Calculated properties

We ran PET-MAD-S 1.6 (machine-learned potential) on monoclinic zirconium(IV) silicate (space group P2/c) and found that its lowest optical phonon at the zone centre (negative if imaginary) is 46.88 cm⁻¹. When monoclinic CuIn4AuSn4 (space group C2) is calculated with DFT (PBEsol), the volume is 23.6 Å³ per atom. We ran DFT-LDA on trigonal NiZnInBi (space group P3m1) (ε_biax = +1.5% in the (0001) plane) and found that its density of states within about 0.2 eV of the Fermi level is 0.387 states/eV per atom, its mean Fermi velocity is 8.131 10⁵ m/s and its mean in-plane stress, positive in tension is 2.221 GPa. When elemental silicon-XII (ε_biax = -2% in the (0001) plane) is calculated with DFT (r2SCAN), the lowest optical phonon at the zone centre (negative if imaginary) is 142.8 cm⁻¹. We ran DFT (PBE) on rhombohedral Al2InGaO6 (space group R3) (ε_biax = +1% in the (0001) plane) and found that its computed band gap is 2.75 eV. We ran DFT (PBE) on rutile TiO2 (space group P42/mnm) (+1.5% shear strain between [001] and [100]) (remark: doubtful) and found that its mean electron effective mass is 0.87 electron masses. Experimentally, unstrained TiO2 (anatase, I41/amd) has an electron mass of 1 m_e (smallest effective mass, slightly oxygen-deficient). When 3C-carborundum (space group F-43m) is calculated with RPBE+D3, the volume is 10.5 Å³ per atom. Measurements on it find a volume of 10.35 Å³/atom (diffraction). We ran DFT (PBE) on orthorhombic ZrTaW2Si8 (space group C222) and found that its density of states within about 0.4 eV of the Fermi level is 0.333 states/eV per atom. When cubic K4SnS4 (space group P-43m) is calculated with PET-MAD-S 1.6 (machine-learned potential) (remark: without LO-TO splitting), the highest zone-center phonon frequency is 328 cm⁻¹. We ran DFT (PBEsol) on TiWN2 (space group R-3m) (at 4.5 GPa) and found that its volume is 9.6 Å³ per atom. When perovskite calcium titanium trioxide (space group Pnma) (ε_biax = +2% in the (001) plane) is calculated with DFT (r2SCAN) (remark: doubtful), the hole mass (harmonic mean over directions) is 3.191 m_e. When monoclinic LiAg3Cl4 (space group C2/m) is calculated with DFT (PBE), the density is 4.671 g/cm³, the mean distance to the nearest neighbour is 2.703 Å, the lattice constant a is 12.96 Å, the lattice constant b is 3.871 Å, the lattice constant c is 6.800 Å and the β of the conventional cell is 100.1 °. When monoclinic NaAg4Br5 (space group C2/m) (ε_biax = +0.8% in the (001) plane) is calculated with WC (remark: doubtful), the hole mass (harmonic mean over directions) is 0.655 m_e. When tetragonal Ba2ZnN2 (space group I4/mmm) (ε_biax = -1% in the (100) plane) is calculated with DFT (PBEsol), the mean electron effective mass is 0.84 electron masses. When orthorhombic Ge2Si3 (space group Imm2) (uniaxial strain ∥ [001]: +1%, transverse dimensions constant) is calculated with DFT (PBEsol), the mean electron effective mass is 0.26 electron masses. We ran DFT-LDA on trigonal MgBe2As2 (space group P-3m1) (in the MgBe2P2 lattice) and found that its shear modulus (Hill average) is 61.71 GPa, its Young's modulus (Hill average) is 159.5 GPa, its elastic constant C11 is 241.5 GPa, its elastic constant C12 is 82.76 GPa, its elastic constant C13 is 67.52 GPa and its elastic constant C33 is 232.7 GPa. We ran DFT (PBEsol) on HfVN2 (space group P4/mmm) (remark: not the ground state) and found that its density of states within about 0.2 eV of the Fermi level is 0.738 states/eV per atom, its mean Fermi velocity is 3.727 10⁵ m/s, its spin polarisation near the Fermi level is 46.10 % and its largest spin moment on one atom is 1.027 μB. When Ga2PAs (space group Cm) (-3% biaxial strain in the (100) plane) is calculated with DFT (r2SCAN), the mean electron effective mass is 0.34 electron masses. When tetragonal vanadyl molybdate (space group P4/n) (ε_biax = -2.4% in the (001) plane) is calculated with DFT (r2SCAN), the net magnetic moment is 0.14 μB per atom. We ran DFT (PBEsol) on a sheet of YCl (+1.2% biaxial strain in its plane) and found that its work function is 4.67 eV. When Ge4WSnO8 (space group P2/m) is calculated with DFT (r2SCAN), the density of states within about 0.4 eV of the Fermi level is 0.182 states/eV per atom. When a 2D sheet of InGa5Te5Se (strained +0.75% along both in-plane axes) is calculated with DFT (PBEsol), the energy relative to the unstrained cell is 0.768 meV/atom and the mean in-plane stress, positive in tension is 0.391 N/m. We ran PBE+D3(BJ) on Bi2SbTe3 (space group P3m1) and found that its volume is 32.7 Å³ per atom. When hexagonal Cu2InAlO4 (space group P-6m2) (uniaxially strained by -1% along [0001]) is calculated with PET-OMat-S (machine-learned potential), the volume is 12.1 Å³ per atom.